MgSO4·11H2O (P-1): theory against experiment

### Volume
| source | value | notes |
|---|---|---|
| r2SCAN+rVV10 | 8.65 Å³/atom | calculated |
| expt. | 8.97 Å³/atom | 110 K, diffraction |
| expt. | 9.06 Å³/atom | 250 K, diffraction |